compound  symmetry  case  theory  remark  result  experiment
Fe4Ir2GaGe  P-4m2  Zn substituting for Ga, 1 in 4  DFT-r2SCAN  -  average DOS within approximately ±0.4 eV of the Fermi level 0.548 states/eV per atom; spin polarization P close to the Fermi level -34.90 %; total spin moment ms of the cell 45.08 μ_B; maximum site-projected spin moment 3.043 μ_B  -
Si8 Ti3 W1  #21  neutral point defect Vac(Si) (next to 5 Si, 4 Ti and 1 W), vs. pure elements, 24 atoms/cell  DFT-PBEsol  -  E_f 2.32 eV  -
Cu1 Ir1 Sc2  #225  point defect W(Sc), on 1 of 16 sublattice sites  DFT (LDA)  -  average DOS within approximately ±0.4 eV of the Fermi level 0.656 states/eV per atom  -
scheelite-type CaMoO4  I41/a  Zn substituting for Mo, 1 in 4  DFT-HSE06  doubtful  calculated largest Eg near the Fermi energy 3.005 eV  undoped CaMoO4 (I41/a): band gap 3.87 eV (powder, optical band gap)